DFT results

| formula | symmetry | method | K0 [GPa] | experimental value |
|---|---|---|---|---|
| BaAs2P | C2/m | PET-OMAD-S (machine-learned potential) | 40 | - |
| Zr₂TaSi₂ | P4/mbm | PET-OMat-S (machine-learned potential) | 153 | - |
| CaLa₂Au | R-3m | DFT-HSE06 | 20 | - |
| CsLiCdO2 | C2/m | DFT-PBEsol | 48 | - |
| Na₂AgAuSe₂ | P-6m2 | MACE-MPA-0 (machine-learned potential) | 33 | - |
| In₂GaAlSb₄ | P-4m2 | DFT (LDA) | 51 | - |
| Si5C3SnGe | Cm | DFT-PBEsol | 119 | - |
| TiNb₄CN₄ | P3m1 | MACE-MPA-0 (machine-learned potential) | 332 | - |
| Ba₂Cd₆BiSb | Amm2 | PET-OMat-S (machine-learned potential) | 35 | - |
| TiCuZnIn | F-43m | DFT-HSE06 | 110 | - |
| MgZn₃Se₂Te₂ | P3m1 | DFT-PBEsol | 51 | - |
| In3GaAlSb5 | R3m | PET-OMAD-S (machine-learned potential) | 46 | - |
| AuBiW₂O₈ | P-1 | HSEsol | 103 | - |
| NaZr2BiTe2 | R-3m | DFT-PBEsol | 47 | - |
| Pd₆Pt₂Ag | Immm | EAM (force field) | 195 | - |
| CdHg₅Te₆ | P31m | Stillinger-Weber (force field) | 42 | - |
| TaPd | P4/mmm | PET-OMAD-S (machine-learned potential) | 194 | - |
| KNbF6 | Fm-3m | DFT-PBEsol | 17 | - |
| NbZn₂ | P6/mmm | DFT-HSE06 | 141 | - |
| Mg4Se3Te | Cm | MACE-MPA-0 (machine-learned potential) | 43 | - |
| In2Ga4AlP7 | Imm2 | DFT-PBEsol | 79 | - |
| PdAuIn2 | Fm-3m | DFT (LDA) | 130 | - |
| scheelite-type YAsO₄ | I4₁/a | DFT-PBEsol | 156 | bulk modulus = 149 GPa (powder, 295 K, synchrotron XRD in a diamond-anvil cell) |
| CsCu₃SSe | P3m1 | PET-OMAD-S (machine-learned potential) | 18 | - |